Calculations on chalcopyrite CuGaSe2 [I-42d] with HSE06 yield a calculated smallest direct gap of 1.378 eV. In experiments on it, the band gap is 1.7 eV (chalcopyrite, 298 K).

Calculations on hexagonal cadmium telluride (+1% axial strain along [0001] at fixed cross-section) with sX-LDA yield a calculated smallest direct gap of 1.300 eV, an energy relative to the unstrained cell of 0.460 meV/atom and a uniaxial stress, positive in tension of 0.720 GPa. In experiments on CdTe (P63mc), the band gap is 1.47 eV (film, UV-Vis absorption).

Calculations on GeSi2 [I41/amd, #141] (+2% axial strain along [100] at fixed cross-section) with PBEsol yield a calculated smallest direct gap of 0.251 eV.

With DD-r2SCANH, we obtain for WLa6O12 [R-3, #148] a calculated smallest direct gap of 5.558 eV.

With HSE06, we obtain for HfZrO4 [Pc] (-1% biaxial strain in the (001) plane) a calculated smallest direct gap of 5.885 eV.

Calculations on VNO5 [P4/nmm, #129] with HSE06+D3 yield a calculated smallest direct gap of 3.182 eV.

Calculations on Al2BAs3 [P3m1, #156] (uniaxially strained by +0.5% along [0001]) with HSEsol yield a calculated smallest direct gap of 1.181 eV.

Calculations on Cs2SnI3Br [I4mm] with DSH+SOC yield a calculated smallest direct gap of 1.408 eV.

Calculations on Zn3Hg3Mg2S8 [P3m1, #156] with B1WC yield a calculated smallest direct gap of 1.396 eV.

Calculations on Cu2MgSiS3Se [Cm, #8] with HSE06 yield a calculated smallest direct gap of 2.679 eV.

With LDA, we obtain for WZnRa2O6 [Fm-3m, #225] a calculated smallest direct gap of 3.168 eV.

Calculations on LaC3O6H3 [R3m, #160] (fixed LuC3O6H3 cell) with r2SCAN yield a calculated smallest direct gap of 4.569 eV.

Calculations on hexagonal Ga2S3 [P61] (+1% biaxial strain in the (0001) plane) with DD-r2SCANH yield a calculated smallest direct gap of 3.506 eV. Experimentally, unstrained Ga2S3 (Cc) has a band gap of 3.2 eV.

With HSE06, we obtain for Ca2CdZn2Te5 [I-4m2] a calculated smallest direct gap of 2.082 eV, a hole mass (harmonic mean over directions) of 0.534 m_e, a shear modulus (Hill average) of 5.87 GPa, a Young's modulus (Hill average) of 16.69 GPa, an elastic constant C11 of 55.21 GPa and an elastic constant C12 of 17.34 GPa.

Calculations on Sc2SSe2 [Immm, #71] ((001)-plane biaxial strain: +1.5%) with PBEsol yield a calculated smallest direct gap of 1.003 eV.

Calculations on Al3InAs3P [Pm, #6] with PBEsol yield a calculated smallest direct gap of 1.202 eV.